* SnS2 (Imma): r2SCAN+rVV10 V/N 23.5 Å³/atom
* ScZr₄Co₂Ni₃Sn₅ (C2): r²SCAN V/N 19.3 Å³/atom
* Sr₂Hf₃Te₂ (I4/mmm): r²SCAN V/N 29.7 Å³/atom
* CuTaWO₆ (P4̄2₁m): r2SCAN+U V/N 11.7 Å³/atom
* Ba₇Ta₁₆TcO₄₈ (Cm): r²SCAN V/N 15.5 Å³/atom
* NaRhRuO₄ (Pnma): r²SCAN V/N 10.7 Å³/atom
* BiScTe3 (R3m): r²SCAN V/N 33.4 Å³/atom
* Ba₂Cu₂Ga (Immm): PBEsol V/N 25.9 Å³/atom
* trirutile magnesium ditantalate: PBE0 V/N 11.4 Å³/atom [expt.: volume = 11.38 Å³/atom (diffraction)]
* Zr₂RuPd₂Bi₂ (I4/mmm): r²SCAN V/N 21.6 Å³/atom
* Sc₆ReN₈ (Fm3̄m): r²SCAN V/N 11.7 Å³/atom
* Ag₂Nb₂VO₇F₃ (P2₁): r²SCAN V/N 12.3 Å³/atom
* La₂₂YThOTe₄₆ (P1): r²SCAN V/N 32.6 Å³/atom
* NaNd₁₂Te₁₄ (Pmma), no spin: r2SCAN+rVV10 V/N 33.1 Å³/atom
* K₃Sc₄Te₈ (R3̄m): r2SCAN+rVV10 V/N 33.2 Å³/atom
* La₁₂CuIr₅O₃₆ (P1̄): r²SCAN V/N 14.5 Å³/atom